First-principles data

| formula | symmetry | case | functional | remark | result | experimental value |
|---|---|---|---|---|---|---|
| V2PAsS6 | Cm, monoclinic | - | WC | - | magnetic moment 0.40 μB/atom | - |
| Cd2ZnSeTe2 | P3m1, trigonal | - | Stillinger-Weber (force field) | - | volume 29.9 Å3/atom | - |
| cubic GeTe | Fm-3m | - | PET-MAD-S 1.6 (machine-learned potential) | - | polycrystalline shear modulus in the Voigt-Reuss-Hill approximation 37.46 GPa; Hill-averaged Young's modulus 89.64 GPa; total-energy difference E − E_R3m 23.45 meV/atom | GeTe (R3m): shear modulus = 20 GPa (resonant ultrasound spectroscopy at room temperature), Young's modulus = 50.9 GPa (resonant ultrasound spectroscopy at room temperature) |
| LiPb | Pmmn, orthorhombic | - | r²SCAN | - | volume 23.8 Å3/atom | LiPb (R-3m): volume = 22.21 Å³/atom (diffraction) |
| LuGa2AlS6 | R3, rhombohedral | +4.5% biaxial strain in the (0001) plane, other dimensions held | PBEsol | - | electron effective mass m* 0.15 m₀ | - |
| Sc2GaAl3N6 | Cm, monoclinic | +2% uniaxial strain along [001] | PBEsol | doubtful | orientationally averaged effective hole mass (harmonic average) 3.944 m₀ | - |
| CuCo2AuSn2 | P-3m1, trigonal | - | PET-OMat-S (machine-learned potential) | - | bulk modulus 131 GPa | - |
| BaHgGeSe4 | Ama2 | +5.4% shear strain between [001] and [010] | PBEsol | - | orientationally averaged effective hole mass (harmonic average) 0.756 m₀ | - |
| Ga6PNAs3Sb | Cm, monoclinic | - | PBEsol | - | electronic DOS in a window of about ±0.4 eV centered on the Fermi energy 0.088 states/eV per atom | - |
| Ag2In | Cm | -2.4% biaxial strain in the (001) plane | LDA | - | volume 17.6 Å3/atom | - |
| Zr3Ti3Hg2 | R32 | +1% biaxial strain in the (10-10) plane | LDA | - | volume 18.7 Å3/atom | - |
| molybdenum monophosphide | Fm-3m, cubic | - | LDA (VWN) | doubtful: it includes the strain energy of another functional's geometry | energy per atom referenced to the WC-type structure 706.8 meV/atom | - |
| MgBiVO5 | P21/c, monoclinic | +2.4% biaxial strain in the (001) plane, other dimensions held | PBEsol | - | strain-induced change in total energy 7.578 meV/atom; average in-plane stress (tensile positive) 3.747 GPa | - |
| ordered Hf0.25Zr0.25Ti0.5O2 | Pmm2, orthorhombic | +4.5% shear strain between [001] and [010] | HSE06 | - | calculated direct gap Eg,dir 3.777 eV | - |
| WTi3O8 | C222, orthorhombic | +3% biaxial strain in the (010) plane, other dimensions held | PW91 | - | magnetic moment 0.11 μB/atom | - |
| ordered Sr0.5Ca1.5ZnN2 | Amm2, orthorhombic | +1.5% biaxial strain in the (001) plane | r²SCAN | doubtful | electron effective mass m* 1.31 m₀ | - |